* monoclinic ordered Si$_{0.5}$Ge$_{0.5}$ in Cm, no. 8, biaxially strained by +2% in the (001) plane: DFT-PBE average volume per atom 22.8 Å^3/atom
* monoclinic ordered ZnGa$_{0.5}$Al$_{1.5}$O$_{4}$ in Cm, no. 8: SevenNet-l3i5 (machine-learned potential) average volume per atom 10.4 Å^3/atom
* cubic TiBaO$_{3}$ in Pm$\bar{3}$m, no. 221, biaxially strained by -1.2% in the (111) plane: DFT-PBE average volume per atom 12.9 Å^3/atom [expt.: unstrained TiBaO3 (Pm-3m): volume = 13.61 Å³/atom (diffraction)]
* KO3Br in R3m, +0.8% uniaxial strain along [1-100]: DFT-PBE average volume per atom 18.6 Å^3/atom [expt.: unstrained KO3Br (R3m): volume = 16.95 Å³/atom (diffraction)]
* YAlO3 in R-3c, started as R3c: DFT-PBE average volume per atom 10.4 Å^3/atom [expt.: YAlO3 (P63/mmc): volume = 12.34 Å³/atom (diffraction)]
* monoclinic ordered W$_{0.25}$Mo$_{0.75}$S$_{1.25}$Se$_{0.75}$ in Pm, no. 6: PBE+D3(BJ) average volume per atom 18.3 Å^3/atom
* monoclinic PdSeS in P2$_{1}$/c, no. 14, [001] axis strained uniaxially by -1%: r2SCAN+rVV10 average volume per atom 20.4 Å^3/atom
* rhombohedral ordered Ta$_{0.5}$Nb$_{0.5}$C in R$\bar{3}$m, no. 166: DFT-PBEsol average volume per atom 11.0 Å^3/atom
* rhombohedral NiFeSi$_{4}$ in R$\bar{3}$m, no. 166: r2SCAN+rVV10 average volume per atom 12.7 Å^3/atom
* β-TeO$_{3}$: PBE+D3(BJ) average volume per atom 12.3 Å^3/atom [expt.: volume = 11.35 Å³/atom (diffraction)]
* HfTiO4 in Pmmn: DFT-PBE average volume per atom 10.7 Å^3/atom
* Rh2Sb in Fm-3m: DFT-PBEsol average volume per atom 17.7 Å^3/atom [expt.: Rh2Sb (Pnma): volume = 15.89 Å³/atom (diffraction)]
* In3PSb2 in P3m1: PET-OMat-S (machine-learned potential) average volume per atom 33.1 Å^3/atom
* Hf2ZrGeO8 in Amm2: DFT-PBEsol average volume per atom 10.8 Å^3/atom
* monoclinic SnSi$_{3}$CGe$_{3}$ in Cm, no. 8, biaxially strained by +0.5% in the (100) plane: DFT-PBEsol average volume per atom 19.8 Å^3/atom
* Ti3In in Pm-3m: PET-OMat-S (machine-learned potential) average volume per atom 18.1 Å^3/atom